Simulation summary

Within MACE-MPA-0 (machine-learned potential), Ta$_{2}$Mo$_{4}$Co$_{7}$ in R3m is found to have a cell volume per atom of 13.0 Å^3/atom. Within WC, Ge$_{2}$SiC in Pmm2 is found to have a cell volume per atom of 16.2 Å^3/atom. Within DFT-PBE, CdZnTe$_{2}$ in Pmn2$_{1}$ (ε$_{biax}$ = +2% in the (001) plane) is found to have a cell volume per atom of 33.7 Å^3/atom. WSSe in P-3m1 was studied in optB88-vdW, where its cell volume per atom equals 20.0 Å^3/atom. Within PET-OMAD-S (machine-learned potential), TiTaSi$_{4}$ in Amm2 is found to have a cell volume per atom of 14.2 Å^3/atom. SbAlP$_{2}$ in P-4m2 was studied in PET-OMat-S (machine-learned potential), where its cell volume per atom equals 25.2 Å^3/atom. Within DFT-PBEsol, InGa2YN4 in P3m1 is found to have a cell volume per atom of 14.0 Å^3/atom. Ba2AlNbSe6 in P4/mmm, no. 123 was studied in DFT-PBE, where its cell volume per atom equals 26.8 Å^3/atom. Within PET-OMat-S (machine-learned potential), TiCo$_{6}$Ge$_{4}$Si$_{2}$ in P-6m2 is found to have a cell volume per atom of 12.6 Å^3/atom. Within GFN1-xTB (tight binding), wurtzite BeTe is found to have a cell volume per atom of 21.4 Å^3/atom. Within PBE+D3(BJ), SnPt$_{2}$Se$_{6}$ in P-3m1 (uniaxial [0001] strain of +1%) is found to have a cell volume per atom of 21.8 Å^3/atom. Ni2GeSi in Pmn21 was studied in PET-OMAD-S (machine-learned potential), where its cell volume per atom equals 12.5 Å^3/atom. NbHg in Pmma was studied in SevenNet-l3i5 (machine-learned potential) (remark: doubtful: it relaxed to a cell whose proportions differ from the given one's by over 8%), where its cell volume per atom equals 19.5 Å^3/atom. Within DFT-PBE, Pb$_{2}$HfSnO$_{6}$ in P4/mmm is found to have a cell volume per atom of 14.2 Å^3/atom. NbWCN in Pmn21 was studied in PET-MAD-S 1.6 (machine-learned potential), where its cell volume per atom equals 10.8 Å^3/atom. Li$_{2}$AgF$_{3}$ in C2/m was studied in PET-MAD-S 1.6 (machine-learned potential) (remark: doubtful: it relaxed to a cell whose proportions differ from the given one's by over 8%), where its cell volume per atom equals 10.9 Å^3/atom. tetragonal ZrO$_{2}$ was studied in PET-OMAD-S+D3(BJ) (machine-learned potential), where its cell volume per atom equals 10.9 Å^3/atom. In experiments on it, the volume is 11.13 Å³/atom (diffraction). K2SnGeCl6 in P4/mmm (at 8 GPa) was studied in DFT-PBEsol, where its cell volume per atom equals 24.9 Å^3/atom. CdZnSi2Se6 in R3 was studied in DFT-PBEsol, where its cell volume per atom equals 21.6 Å^3/atom. Within MACE-MPA-0 (machine-learned potential), LiCa$_{2}$Tl in Fm-3m is found to have a cell volume per atom of 28.9 Å^3/atom. ScPb$_{2}$TaS$_{6}$ in Fm-3m was studied in DFT-PBEsol, where its cell volume per atom equals 22.6 Å^3/atom. GaAlNAs in P3m1 (ε$_{biax}$ = +0.8% in the (0001) plane) was studied in PET-MAD-S 1.6 (machine-learned potential), where its cell volume per atom equals 16.2 Å^3/atom. Ti$_{7}$NiSi$_{8}$ in Cm (under 12 GPa) was studied in DFT-PBE, where its cell volume per atom equals 13.7 Å^3/atom. Within DFT-r2SCAN, FePdNi2 in R3m (-1% uniaxial strain along [0001]) is found to have a cell volume per atom of 12.2 Å^3/atom. MgHfSi$_{2}$O$_{7}$ in C2 was studied in DFT-PBE, where its cell volume per atom equals 11.8 Å^3/atom. InAlO3 in R32 (-0.8% biaxial strain in the (11-20) plane) was studied in MACE-MPA-0 (machine-learned potential), where its cell volume per atom equals 10.7 Å^3/atom. Within DFT-PBEsol, TiNb$_{5}$CN$_{5}$ in P3m1 (under 8 GPa) is found to have a cell volume per atom of 10.2 Å^3/atom. Within DFT-r2SCAN, AgCu2Bi in F-43m is found to have a cell volume per atom of 17.8 Å^3/atom. TiVO$_{4}$ in I-4m2 was studied in DFT-PBE, where its cell volume per atom equals 11.3 Å^3/atom. Ag2NiCrF7 in Imma was studied in PBE+U, where its cell volume per atom equals 13.8 Å^3/atom. Within Stillinger-Weber (force field), Zn$_{3}$S$_{2}$Se in P3m1 (under 1.5 GPa) is found to have a cell volume per atom of 20.5 Å^3/atom. Within DFT-PBEsol, Sn$_{2}$Ge$_{3}$Si$_{3}$ in Cm (uniaxial [100] strain of +2.4%) is found to have a cell volume per atom of 24.7 Å^3/atom.